{"formula": "hexagonal-diamond Ge", "sg": "P63/mmc", "case": "-0.75% biaxial strain in the (0001) plane", "xc": "DFT (PBEsol)", "remark": "without LO-TO splitting", "ω_max(Γ) [cm-1]": 295, "observed": "unstrained Ge (4-layer polytype, P63/mmc): highest zone-centre phonon = 299 cm⁻¹ (powder, Raman)"}
{"formula": "GaAlAsSb", "sg": "P3m1, #156", "case": "biaxially strained by -1.5% in the (0001) plane", "xc": "PET-MAD-S 1.6 (machine-learned potential)", "remark": "without LO-TO splitting", "ω_max(Γ) [cm-1]": 362}
{"formula": "Sn₂Zn₃SeTe₄", "sg": "Cm, #8", "xc": "PET-MAD-S 1.6 (machine-learned potential)", "remark": "without LO-TO splitting", "ω_max(Γ) [cm-1]": 252}
{"formula": "NiAgIn₄", "sg": "I422, #97", "xc": "DFT (PBE)", "remark": "without LO-TO splitting", "ω_max(Γ) [cm-1]": 185}
{"formula": "InScAl₂O₆", "sg": "P2₁/c, #14", "case": "biaxially strained by -1% in the (001) plane", "xc": "PET-MAD-S 1.6 (machine-learned potential)", "remark": "without LO-TO splitting", "ω_max(Γ) [cm-1]": 814}
{"formula": "SnGe₂", "sg": "Pnnm, #58", "xc": "DFT (PBE)", "remark": "without LO-TO splitting", "ω_max(Γ) [cm-1]": 212}
{"formula": "BaCaTi₂O₆", "sg": "R3m, #160", "xc": "DFT (PBE)", "remark": "without LO-TO splitting", "ω_max(Γ) [cm-1]": 789}
{"formula": "GaAs", "sg": "P6₃/mmc, #194", "xc": "rev-vdW-DF2", "remark": "without LO-TO splitting", "ω_max(Γ) [cm-1]": 308, "observed": "GaAs (F-43m): highest zone-centre phonon = 269.1 cm⁻¹ (polycrystal, 295 K, micro-Raman)"}
{"formula": "MgZn4O5", "sg": "C2/m", "case": "-1% biaxial strain in the (001) plane", "xc": "r2SCAN meta-GGA", "remark": "without LO-TO splitting", "ω_max(Γ) [cm-1]": 532}
{"formula": "Tl2Ga2SSe3", "sg": "P3m1", "xc": "PET-OMat-S+D3(BJ) (machine-learned potential)", "remark": "without LO-TO splitting", "ω_max(Γ) [cm-1]": 264}
{"formula": "wurtzite CuI", "case": "uniaxially strained by +3% along [0001], zero transverse strain", "xc": "DFT (PBE)", "remark": "without LO-TO splitting", "ω_max(Γ) [cm-1]": 120, "observed": "unstrained CuI (zinc blende (gamma), F-43m): highest zone-centre phonon = 133.3 cm⁻¹ (single crystal, 10 K, first-order Raman scattering)"}
{"formula": "Sb2S3", "sg": "R-3m", "xc": "PET-OMAD-S+D3(BJ) (machine-learned potential)", "remark": "without LO-TO splitting", "ω_max(Γ) [cm-1]": 293}
{"formula": "NaCl-type NaBr", "xc": "DFT-LDA", "remark": "without LO-TO splitting", "ω_max(Γ) [cm-1]": 154, "observed": "NaBr (Fm-3m): highest zone-centre phonon = 135 cm⁻¹ (film, far-infrared transmission)"}
{"formula": "HfWRu₂", "sg": "Pmmm, #47", "xc": "SevenNet-l3i5 (machine-learned potential)", "remark": "without LO-TO splitting", "ω_max(Γ) [cm-1]": 188}
{"formula": "C14 SrMg₂", "sg": "P6₃/mmc, #194", "case": "lattice fixed to that of BaMg₂", "xc": "DFT-LDA", "remark": "without LO-TO splitting", "ω_max(Γ) [cm-1]": 224}
{"formula": "CeAl4", "sg": "I4/mmm", "xc": "DFT (PBEsol)", "remark": "without LO-TO splitting", "ω_max(Γ) [cm-1]": 404}
{"formula": "ordered W₀.₅Mo₀.₅", "sg": "R-3m, #166", "case": "at a pressure of 3 GPa", "xc": "SevenNet-l3i5 (machine-learned potential)", "remark": "doubtful: it relaxed to a cell whose proportions differ from the given one's by over 8%; without LO-TO splitting", "ω_max(Γ) [cm-1]": 174}
{"formula": "Mg₂HgS₂Se", "sg": "Cm, #8", "xc": "MACE-MPA-0 (machine-learned potential)", "remark": "without LO-TO splitting", "ω_max(Γ) [cm-1]": 321}
{"formula": "Cd₃Mg₃SSe₅", "sg": "P3m1, #156", "xc": "DFT (PBE)", "remark": "without LO-TO splitting", "ω_max(Γ) [cm-1]": 348}
{"formula": "CdHg2ZnTe4", "sg": "Pmm2", "xc": "Stillinger-Weber (force field)", "remark": "without LO-TO splitting", "ω_max(Γ) [cm-1]": 257}
{"formula": "Pd₂AgRu", "sg": "Fm-3m, #225", "xc": "PET-OMat-S (machine-learned potential)", "remark": "without LO-TO splitting", "ω_max(Γ) [cm-1]": 175}
{"formula": "NbSSe", "case": "sheet", "xc": "PET-OMat-S (machine-learned potential)", "remark": "without LO-TO splitting", "ω_max(Γ) [cm-1]": 351}
{"formula": "Ba₁₀InAl₁₀Pb", "sg": "Pmm2, #25", "xc": "MACE-MPA-0 (machine-learned potential)", "remark": "without LO-TO splitting", "ω_max(Γ) [cm-1]": 266}
{"formula": "Cs₂PdCl₆", "sg": "Fm-3m, #225", "xc": "PET-MAD-S 1.6+D3(BJ) (machine-learned potential)", "remark": "without LO-TO splitting", "ω_max(Γ) [cm-1]": 335, "observed": "highest zone-centre phonon = 338 cm⁻¹ (powder, far-infrared ATR peak)"}
{"formula": "PtPdNi₄", "sg": "R-3m, #166", "xc": "EAM (force field)", "remark": "without LO-TO splitting", "ω_max(Γ) [cm-1]": 260}
{"formula": "AgAlSSe", "sg": "R3m, #160", "case": "biaxially strained by +3% in the (0001) plane", "xc": "DFT (PBEsol)", "remark": "without LO-TO splitting", "ω_max(Γ) [cm-1]": 500}
{"formula": "Ag₅BiS₄", "sg": "Cmc2₁, #36", "xc": "MACE-MPA-0 (machine-learned potential)", "remark": "without LO-TO splitting", "ω_max(Γ) [cm-1]": 292}
{"formula": "SrZrO3", "sg": "Pm-3m", "case": "on the lattice of SrTiO3", "xc": "DFT (PBE)", "remark": "without LO-TO splitting", "ω_max(Γ) [cm-1]": 790}
{"formula": "CoPtFe", "sg": "P3m1, #156", "xc": "PET-OMat-S (machine-learned potential)", "remark": "without LO-TO splitting", "ω_max(Γ) [cm-1]": 255}
{"formula": "orthorhombic BaTiO₃", "case": "under uniaxial strain of +1.5% in the [010] direction", "xc": "PET-OMat-S (machine-learned potential)", "remark": "without LO-TO splitting", "ω_max(Γ) [cm-1]": 568, "observed": "unstrained BaTiO3 (Amm2): highest zone-centre phonon = 532 cm⁻¹ (Raman scattering)"}
{"formula": "InN", "xc": "PET-MAD-S 1.6+D3(BJ) (machine-learned potential)", "remark": "without LO-TO splitting", "ω_max(Γ) [cm-1]": 578, "observed": "InN (F-43m): highest zone-centre phonon = 457 cm⁻¹ (film, Raman scattering)"}
{"formula": "t-ZrO₂", "case": "under uniaxial strain of +2.4% in the [001] direction", "xc": "MACE-MPA-0 (machine-learned potential)", "remark": "without LO-TO splitting", "ω_max(Γ) [cm-1]": 600, "observed": "unstrained ZrO2 (tetragonal, P42/nmc): highest zone-centre phonon = 648 cm⁻¹ (powder, Raman spectroscopy)"}